Simulation summary

formula; symmetry; system; method; remark; result; experimental value
Ni2 Sc1; Fd-3m; Cu substituting for Ni, substitution level 1/16; LDA; -; density of states within about 0.4 eV of the Fermi level 0.781 states/eV per atom; -
sinoite (disilicon dinitride oxide); -; (010) surface, 8.3 Å thick layer; PW91; doubtful: it includes the strain energy of another functional's geometry; surface energy 2.17 J/m²; -
Bi1 Sb1 Se3; R3m; two-dimensional (2D) nanosheet, 3 ML; r²SCAN+D4; doubtful; electron affinity 5.09 eV; -
Se1 Te4 Zn5; R3m; Au substituting for Zn (site 1 of 5), substitution level 1/20; PBEsol; doubtful: the moment doesn't fit the electron count, so bands are partly filled on this k-mesh; "net spin moment of the cell 0.555 μB; largest spin moment on one atom 0.073 μB"; -
t-hafnium oxide; -; -; PBE; -; static dielectric constant 179.3; HfO2 (phase not stated): static permittivity = 25 (bulk value)
AgCoO2 (silver cobalt oxide); R-3m; (11-20) surface, 4.3 Å thick layer; r2SCAN; -; electron affinity 4.64 eV; -
Hg2 Te3 Zn1; -; thin (010)-oriented layer, ~13 Å thick ({110} of the parent cubic lattice), outermost Te replaced by S; r²SCAN+D3(BJ)-ATM; -; electron affinity 4.65 eV; -
alpha-SnO; P4/nmm; -; PBE+D3(BJ); -; volume 17.5 Å³ per atom; volume = 17.46 Å³/atom (diffraction)
(11-20)-oriented Al2 In1 N3 surface; P3m1; 6.5 Å thick layer; PET-OMat-S+D3(BJ) (machine-learned potential); -; surface energy 1.94 J/m²; -
Sr3CrN3; P63/m; (0001) surface, 10.4 Å film; r2SCAN; -; electron affinity 2.15 eV; -
O6 Sn1 Sr2 Zr1; I4/m; -; HSE06@PBE; -; calculated smallest direct gap 5.697 eV; -
Al2 P1 Sb1; Pmm2; Pb substituting for Al (next to 3 P and 1 Sb), substitution level 1/12; PBE+D3(BJ); doubtful; "net spin moment of the cell 0.317 μB; largest spin moment on one atom 0.068 μB"; -
Au1 In1 Se2; R3m; two-dimensional (2D) nanosheet, 3 ML; LDA; -; density of states within about 0.2 eV of the Fermi level 0.185 states/eV per atom; -
(100)-oriented K1 La1 O6 Ti2 surface; I-42m; 10.9 Å thick layer; LDA; -; ionization energy 6.48 eV; -
Co2 Ge3 Ni1 Ti3; Amm2; -; PBE; -; "density of states within about 0.4 eV of the Fermi level 0.809 states/eV per atom; spin polarisation near the Fermi level -0.13 %; largest spin moment on one atom 0.377 μB"; -
MnCoPd2; Pmmm; (110) surface, 6.7 Å film; PBE; -; magnetic moment 1.67 μB per atom; -